LiCa2AgCl6 (R3), at 0.5 GPa by N12 → volume per atom 23.8 Å³ per atom
Mg4PdHg2 (No. 166) by HISS → volume per atom 20.6 Å³ per atom
Cu2HgSnS2Se2 (No. 1), at 2 GPa by PET-OMat-S (machine-learned potential) → volume per atom 22.8 Å³ per atom
Sr3HfGeO7 (No. 107) by PBEsol → volume per atom 13.4 Å³ per atom
KClF6 (No. 166) by r2SCAN → volume per atom 14.8 Å³ per atom
Rh8Cu (No. 139), at 12 GPa by r2SCAN → volume per atom 13.1 Å³ per atom
Gd6CoTe2 (No. 189), -1% uniaxial strain along [0001] by PBEsol → volume per atom 25.7 Å³ per atom
Ge5Si4C (No. 44), +0.5% biaxial strain in the (001) plane by PBEsol → volume per atom 19.0 Å³ per atom
ScNi6Zn (No. 187) by SevenNet-l3i5 (machine-learned potential) → volume per atom 12.0 Å³ per atom
ScAgGa (No. 187) by LDA → volume per atom 17.2 Å³ per atom
BaSrP2F10 (No. 44) by r2SCAN → volume per atom 15.9 Å³ per atom
gallium selenide (No. 139) by LDA → volume per atom 19.5 Å³ per atom [measured: GaSe (P63/mmc): volume 24.24 Å³/atom (diffraction)]
LuAu2O4 (No. 88) by PBEsol → volume per atom 12.3 Å³ per atom
OsNi4 (Immm) by PBEsol → volume per atom 11.1 Å³ per atom
Sr2Ag2PtO2Se2 (No. 139) by r2SCAN → volume per atom 19.2 Å³ per atom
SiGe7 (No. 115), -1.5% uniaxial strain along [001] by r2SCAN → volume per atom 22.3 Å³ per atom